According to GGA-PBEsol, tetragonal In5N2P2As in I-4m2 (biaxially strained by +2% in the (001) plane) has a volume of 21.7 Å³ per atom.
At the BLYP level, orthorhombic TiWO5 in Amm2 shows a volume of 13.7 Å³ per atom.
According to PET-MAD-S 1.6 (machine-learned potential), rhombohedral Li2TaNbO6 in R-3 (biaxially strained by -1% in the (0001) plane) has a volume of 10.4 Å³ per atom.
According to DFT-LDA, tetragonal In2AlP3 in I-4m2 has a volume of 23.4 Å³ per atom.
At the r2SCAN+rVV10 level, tetragonal Ti2SiO2 in I-4m2 shows a volume of 15.7 Å³ per atom.
At the PET-OMAD-S (machine-learned potential) level, high-temperature tetragonal NbPO5 shows a volume of 12.1 Å³ per atom. In the lab, NbPO5 (P4/n) shows a volume of 11.97 Å³/atom (diffraction).
According to MACE-MPA-0 (machine-learned potential), orthorhombic Cd2MgZnSe4 in P2221 has a volume of 27.7 Å³ per atom.
At the r²SCAN level, orthorhombic HfSi2 in Fddd shows a volume of 16.0 Å³ per atom. Experimentally, HfSi2 (Cmcm) has a volume of 16.23 Å³/atom (diffraction).
According to GFN1-xTB (tight binding), trigonal NbWS3Se in P3m1 (-1% [11-20] uniaxial strain) has a volume of 16.9 Å³ per atom.
According to PET-MAD-S 1.6 (machine-learned potential), rhombohedral Sb in R-3m has a volume of 31.7 Å³ per atom. In experiments on it, the volume is 29.96 Å³/atom (4 K, diffraction).
At the MACE-MPA-0 (machine-learned potential) level, B20 RhSi shows a volume of 13.1 Å³ per atom. Measurements on RhSi (P21/c) find a volume of 13.04 Å³/atom (diffraction).
At the GGA-PBEsol level, orthorhombic Sn2GeSiO8 in Cmmm (-2.4% [001] uniaxial strain) shows a volume of 10.3 Å³ per atom.
At the r²SCAN level, orthorhombic ZrW2TiSi4 in Pmm2 (pressure: 8 GPa) shows a volume of 14.9 Å³ per atom.
According to GGA-PBE, rhombohedral NaInO2 in R-3m (biaxially strained by +1.6% in the (0001) plane) has a volume of 13.2 Å³ per atom.
According to PBE+U, orthorhombic MnInAlO4 in Imma has a volume of 11.9 Å³ per atom.
At the DFT-LDA level, ReSSe in R3m shows a volume of 17.9 Å³ per atom.